MEAM (force field) gives hcp elemental lithium (+3.6% biaxial strain in the (11-20) plane, other dimensions held) (remark: without LO-TO splitting) a highest optical phonon frequency at Γ of 225 cm⁻¹.
PBE+D3(BJ) gives 1T-tantalum disulphide (+1% uniaxial strain along [1-100], other dimensions held) (remark: without LO-TO splitting) a highest optical phonon frequency at Γ of 374 cm⁻¹. In experiments on unstrained TaS2 (2H, P63/mmc), the highest zone-centre phonon is 400 cm⁻¹ (Raman spectroscopy).
DFT-PBEsol gives a free-standing 2D crystal of stannous sulfide (+1.6% uniaxial strain along a shortest lattice vector) (remark: without LO-TO splitting) a highest optical phonon frequency at Γ of 299 cm⁻¹.
PET-MAD-S 1.6 (machine-learned potential) gives Al4Sr [I4/mmm] (+3% uniaxial strain along [001]) (remark: without LO-TO splitting) a highest optical phonon frequency at Γ of 333 cm⁻¹.
MEAM (force field) gives B2 MnNi [Pm-3m] (+1% biaxial strain in the (001) plane) (remark: without LO-TO splitting) a highest optical phonon frequency at Γ of 317 cm⁻¹.
PBE+D3(BJ)-ATM gives low cristobalite (silicon(IV) oxide) (at 6 GPa) (remark: without LO-TO splitting) a highest optical phonon frequency at Γ of 1118 cm⁻¹. Experimentally, SiO2 (P41212) at ambient pressure has a highest zone-centre phonon of 1196 cm⁻¹ (powder, infrared spectroscopy).
PET-OMat-S (machine-learned potential) predicts that Cl3Mn2N3Y2 [P-6m2] (remark: without LO-TO splitting) has a highest optical phonon frequency at Γ of 568 cm⁻¹.
SevenNet-0 (machine-learned potential) predicts that Br6SeTl2 [Fm-3m] (remark: without LO-TO splitting) has a highest optical phonon frequency at Γ of 192 cm⁻¹.
DFT (LDA) predicts that ordered In0.5Ga0.5N [P3m1] (-0.75% biaxial strain in the (0001) plane) (remark: without LO-TO splitting) has a highest optical phonon frequency at Γ of 674 cm⁻¹.
DFT (LDA) predicts that Na2Pt [P6_3/mmc] (+1% biaxial strain in the (10-10) plane) (remark: without LO-TO splitting) has a highest optical phonon frequency at Γ of 243 cm⁻¹.
CHGNet 0.3.0 (machine-learned potential) gives MnO6SnSr2 [P-3m1] (remark: not the ground state; without LO-TO splitting) a highest optical phonon frequency at Γ of 625 cm⁻¹.
rev-vdW-DF2 gives CPtSiSn [R3m] (at 4 GPa) (remark: without LO-TO splitting) a highest optical phonon frequency at Γ of 777 cm⁻¹.
SevenNet-l3i5 (machine-learned potential) predicts that Ca3MnO4 [P4/mmm] (remark: not the ground state; without LO-TO splitting) has a highest optical phonon frequency at Γ of 489 cm⁻¹.
CHGNet 0.3.0 (machine-learned potential) predicts that InZn [P-6m2] (remark: without LO-TO splitting) has a highest optical phonon frequency at Γ of 118 cm⁻¹.
DFT-PBEsol gives ordered Rb0.5K0.5Au [Fm-3m] (at 1 GPa) (remark: without LO-TO splitting) a highest optical phonon frequency at Γ of 117 cm⁻¹.
DFT (LDA) predicts that SrPd2As2 [I4/mmm] (at 8 GPa) (remark: without LO-TO splitting) has a highest optical phonon frequency at Γ of 271 cm⁻¹.
Tersoff (force field) predicts that ordered Si0.5Ge0.5 [Pmma] (+2.4% biaxial strain in the (100) plane, other dimensions held) (remark: without LO-TO splitting) has a highest optical phonon frequency at Γ of 484 cm⁻¹. Experiment gives Si0.5Ge0.5 (diamond-type random alloy, Fd-3m) a highest zone-centre phonon of 490 cm⁻¹ (film, 300 K, Raman scattering).
DFT (LDA) predicts that rock salt zirconium(IV) carbide [Fm-3m] (remark: without LO-TO splitting) has a highest optical phonon frequency at Γ of 446 cm⁻¹. As measured, it has a zone-centre TO phonon of 13 THz (zone-centre optical mode, TO and LO not distinguished).
DFT-PBEsol gives niobyl arsenate [P4/nmm] (remark: without LO-TO splitting) a highest optical phonon frequency at Γ of 983 cm⁻¹.
PET-OMAD-S (machine-learned potential) gives Pd2TiZn [Fm-3m] (remark: without LO-TO splitting) a highest optical phonon frequency at Γ of 212 cm⁻¹.
PET-OMat-S (machine-learned potential) predicts that RuVNi2Si8 [P4/mmm] (remark: without LO-TO splitting) has a highest optical phonon frequency at Γ of 424 cm⁻¹.
DFT-PBE predicts that Pb2CdTe3 [P-3m1] (remark: without LO-TO splitting) has a highest optical phonon frequency at Γ of 113 cm⁻¹.
PET-OMAD-S (machine-learned potential) gives B2 RuZr [Pm-3m] (-2.4% biaxial strain in the (001) plane) (remark: without LO-TO splitting) a highest optical phonon frequency at Γ of 195 cm⁻¹.
SevenNet-l3i5+D3(BJ) (machine-learned potential) gives In2Ga3NAs4 [R3m] (remark: without LO-TO splitting) a highest optical phonon frequency at Γ of 457 cm⁻¹.
DFT (LDA) gives a free-standing 2D crystal of molybdenum(IV) selenide (on the lattice of MoS2) (remark: without LO-TO splitting) a highest optical phonon frequency at Γ of 369 cm⁻¹.
GFN1-xTB (tight binding) predicts that anatase titanium(IV) oxide (remark: without LO-TO splitting) has a highest optical phonon frequency at Γ of 536 cm⁻¹. In experiments on it, the highest zone-centre phonon is 639 cm⁻¹ (anatase, powder, Raman).
rigid-ion Morse (force field) gives ordered Mg0.5Zn0.5O [R3m] (+1.5% biaxial strain in the (0001) plane) (remark: without LO-TO splitting) a highest optical phonon frequency at Γ of 634 cm⁻¹.
MACE-MPA-0 (machine-learned potential) predicts that aluminium antimonide [P4/mmm] (remark: without LO-TO splitting) has a highest optical phonon frequency at Γ of 141 cm⁻¹. In the lab, AlSb (F-43m) shows a highest zone-centre phonon of 319 cm⁻¹ (infrared reststrahlen reflectivity).
DFT (LDA) gives wurtzite indium monoarsenide (remark: without LO-TO splitting) a highest optical phonon frequency at Γ of 218 cm⁻¹. Measurements on InAs (P63mc) find a highest zone-centre phonon of 217.2 cm⁻¹ (nanostructure, 78 K, Raman scattering).
DFT-PBEsol gives Cd2MgSe3 [I-4m2] (remark: without LO-TO splitting) a highest optical phonon frequency at Γ of 289 cm⁻¹.
EAM (force field) gives CoCu [P6_3/mmc] (remark: without LO-TO splitting) a highest optical phonon frequency at Γ of 305 cm⁻¹.
SevenNet-l3i5 (machine-learned potential) gives NbO8SiZr2 [Cmmm] (remark: without LO-TO splitting) a highest optical phonon frequency at Γ of 738 cm⁻¹.